DFT results

formula  space group  system  method  result  lab value
Sn6C5Ge  P3m1  -  r²SCAN+rVV10  lattice parameter along the a axis 3.640 Å; c-axis lattice parameter 18.44 Å  -
Ga5PAs2Sb2  R3m  -  r2SCAN  lattice parameter along the a axis 4.114 Å; c-axis lattice parameter 50.38 Å; ρ_calc 5.214 g/cm3; mean nearest-neighbor separation 2.477 Å; minimum interatomic distance 2.367 Å  -
wurtzite InP  P63mc  -  PBEsol  lattice parameter along the a axis 4.142 Å; c-axis lattice parameter 6.799 Å; ρ_calc 4.792 g/cm3; mean nearest-neighbor separation 2.539 Å; minimum interatomic distance 2.539 Å  InP (P63mc): a = 4.142, c = 6.801 Å (nanostructure, X-ray diffraction); InP (cubic -43m, F-43m): density 4787 kg/m³
SnPbSe2  R-3m  -  PBEsol  lattice parameter along the a axis 4.253 Å; c-axis lattice parameter 20.86 Å; ρ_calc 7.379 g/cm3; mean nearest-neighbor separation 2.992 Å; minimum interatomic distance 2.975 Å  -
SnHfO4  Cmmm  -  PBEsol  lattice parameter along the a axis 6.784 Å; unit cell dimension b 6.836 Å; c-axis lattice parameter 3.199 Å; ρ_calc 8.086 g/cm3; mean nearest-neighbor separation 2.074 Å; minimum interatomic distance 2.071 Å  -
HfZrO4  P-4m2  N substituting for O (next to 2 Hf), under -1% of biaxial strain in the (001) plane, 6.25% N  PBEsol  lattice parameter along the a axis 3.533 Å; c-axis lattice parameter 5.224 Å; average distance from the impurity site to the 2 nearest atoms 2.094 Å; per-atom volume change ΔV/V_0 0.697 %  -
Cd4MgTe5  I-4m2  antimony incorporated on the tellurium sublattice (Sb_Te) (site 2 of 3), doped with 20% antimony  PBEsol  lattice parameter along the a axis 4.497 Å; c-axis lattice parameter 33.40 Å; average distance from the impurity site to the 4 nearest atoms 2.808 Å; per-atom volume change ΔV/V_0 -0.848 %  -
Al3GaAs4  R3m  -  PBEsol  lattice parameter along the a axis 4.015 Å; c-axis lattice parameter 39.31 Å  -
rutile VO2  P42/mnm  Ta substituting for V, 1 in 8  PBEsol  lattice parameter along the a axis 4.568 Å; c-axis lattice parameter 2.858 Å; average distance from the impurity site to the 6 nearest atoms 1.979 Å; per-atom volume change ΔV/V_0 3.107 %  -
Zn2Cd2S3Se  P3m1  lithium incorporated on the cadmium sublattice (Li_Cd) (next to 1 S and 3 Se), on 1 of 8 sublattice sites  PBEsol  lattice parameter along the a axis 3.922 Å; c-axis lattice parameter 13.27 Å; average distance from the impurity site to the 4 nearest atoms 2.429 Å; per-atom volume change ΔV/V_0 -2.146 %  -
ZrHfS2Se2  P3m1  at a (0001) biaxial strain of +1%  PBE+D3(BJ)  lattice parameter along the a axis 3.709 Å; c-axis lattice parameter 11.76 Å  -
Te  P4/mmm  substitutional selenium atom (Se_Te) (site 1 of 2), doped with 3.12% selenium  PBEsol  lattice parameter along the a axis 3.144 Å; c-axis lattice parameter 3.150 Å; average distance from the impurity site to the 6 nearest atoms 3.091 Å; per-atom volume change ΔV/V_0 -0.729 %  -
SnSSe  C2/m  -  PBE+D3(BJ)  lattice parameter along the a axis 13.46 Å; unit cell dimension b 3.753 Å; c-axis lattice parameter 6.481 Å; ρ_calc 5.303 g/cm3; mean nearest-neighbor separation 2.625 Å; ∠(a, c) of the conventional cell 118.5 deg  -
Al6Ag  C2/m  magnesium incorporated on the silver sublattice (Mg_Ag), on 1 of 4 sublattice sites  PBEsol  lattice parameter along the a axis 9.080 Å; unit cell dimension b 4.044 Å; c-axis lattice parameter 6.371 Å; average distance from the impurity site to the 12 nearest atoms 2.885 Å; per-atom volume change ΔV/V_0 0.678 %  -
Sn2Ge3Si3  Pm  -  r2SCAN  lattice parameter along the a axis 7.112 Å; unit cell dimension b 4.106 Å; c-axis lattice parameter 7.134 Å  -
In4Sb3As  P-43m  lead incorporated on the indium sublattice (Pb_In), on 1 of 16 sublattice sites  r2SCAN  lattice parameter along the a axis 6.477 Å; average distance from the impurity site to the 4 nearest atoms 2.916 Å; per-atom volume change ΔV/V_0 1.215 %  -
YScIn2N4  R-3m  Hf substituting for Sc, 1 in 4  r2SCAN  lattice parameter along the a axis 3.332 Å; c-axis lattice parameter 32.02 Å; average distance from the impurity site to the 6 nearest atoms 2.249 Å; per-atom volume change ΔV/V_0 0.312 %  -
Ga2AlN3  Cm  C substituting for N (site 4 of 6), 16.7% C  PBEsol  lattice parameter along the a axis 16.73 Å; unit cell dimension b 3.119 Å; c-axis lattice parameter 5.194 Å; average distance from the impurity site to the 4 nearest atoms 1.999 Å; per-atom volume change ΔV/V_0 2.041 %  -
SbSeI  Pnma  S substituting for Se, 1 in 8  PBE+D3(BJ)  lattice parameter along the a axis 8.599 Å; unit cell dimension b 4.104 Å; c-axis lattice parameter 10.38 Å; average distance from the impurity site to the 3 nearest atoms 2.634 Å; per-atom volume change ΔV/V_0 -0.684 %  -
AlGaAs2  Pmn21  -  PBEsol  lattice parameter along the a axis 4.013 Å; unit cell dimension b 8.030 Å; c-axis lattice parameter 5.663 Å; ρ_calc 4.487 g/cm3; mean nearest-neighbor separation 2.453 Å; minimum interatomic distance 2.451 Å  -
MgS  P63mc  indium incorporated on the magnesium sublattice (In_Mg) (site 1 of 2), on 1 of 16 sublattice sites  r2SCAN  lattice parameter along the a axis 4.034 Å; c-axis lattice parameter 13.13 Å; average distance from the impurity site to the 4 nearest atoms 2.651 Å; per-atom volume change ΔV/V_0 1.940 %  -
SnSi2Ge3  I-4m2  gallium incorporated on the silicon sublattice (Ga_Si), 10% Ga-doped, under +1% (001) epitaxial strain  PBEsol  lattice parameter along the a axis 4.085 Å; c-axis lattice parameter 17.10 Å; average distance from the impurity site to the 4 nearest atoms 2.467 Å; per-atom volume change ΔV/V_0 0.173 %  -
hcp Ru  P63/mmc  -  PBE  lattice parameter along the a axis 2.721 Å; c-axis lattice parameter 4.298 Å; ρ_calc 12.18 g/cm3; mean nearest-neighbor separation 2.662 Å; minimum interatomic distance 2.662 Å  a = 2.7 Å (hex), density 12.37 g/cm³ (hcp)
Al2Ti4BC  P-3m1  -  PBEsol  lattice parameter along the a axis 3.075 Å; c-axis lattice parameter 13.81 Å  -